Cu2Ga2Te3S [C2] | derived from a search for surface states (r2SCAN+rVV10) (remark: may differ on a face or cut of like energy) | surface-to-bulk band gap ratio (semilocal DFT): 100 %
CaTiSe2 [R-3m] | r²SCAN | heat of formation: -1.70 eV per atom
RbTaCl6 [R-3] | r2SCAN+rVV10 | atomic volume: 26.8 A^3/atom
ThMg15 [P-6m2] | r²SCAN | atomic volume: 23.9 A^3/atom
Na2HgO2 [I4/mmm] | r²SCAN | optical dielectric constant calculated with r2SCAN: 3.49
MnCo10B3 [Fm-3m] | r²SCAN | heat of formation: -0.08 eV per atom
FeVMoO7 [P-1] | r2SCAN+U | calculated density: 3.63 g/cm³ | decomposition energy ΔEd (compound minus competing phases): 7 meV per atom
Ag2Te2Se [R-3m] | HSE06 | calculated band gap Eg: 0.00 eV
3R-MoS2 [R3m] | r2SCAN+rVV10 | atomic volume: 18.0 A^3/atom; vs measured: volume = 17.73 Å³/atom (diffraction)
HgCd3Se4 [P-4m2] | PBEsol | heat of formation: -0.48 eV per atom
melilite-type Y2Be2SiO7 | LDA | Eb (hydrogenic donor): 122.2 meV | donor Bohr radius: 5.7 angstrom | total (electronic + ionic) dielectric constant ε0 for screening of a point charge: 10.6
GaAlN2 [Pna21] | r2SCANh | heat of formation: -1.16 eV per atom
Bi4O4Se3 [Amm2], O-site N | a hydrogen-like model (on r2SCAN's band mass) (remark: a hydrogen-like estimate) | acceptor level above the VBM: 0.00 eV | deepest defect transition level, from the nearer of the VBM and CBM: 0.00 eV
Mn9Co8CuAl18 [C2/m] | r²SCAN | highest magnetic moment on any atom: 2.97 μB | magnetic polarization J: 0.58 T | magnitude of the spin polarization at the Fermi level: 20 % | FM stabilisation energy against the most favourable competing order: 34 meV per magnetic atom
MgTi35 [P-6m2] | r²SCAN | net spin moment: 0.00 μB/atom
La5Pt4 [C2/m] | r²SCAN | net spin moment: 0.00 μB/atom